pectolite (NaCa2Si3O8(OH)): theory against experiment

Density: expt.: 2.8 g/cm³ (pectolite) | calculated: DFT (r2SCAN) 2.88 g/cm³
Volume: expt.: 11.99 Å³/atom (diffraction); 12.00 Å³/atom (diffraction) | calculated: DFT (r2SCAN) 11.96 Å³/atom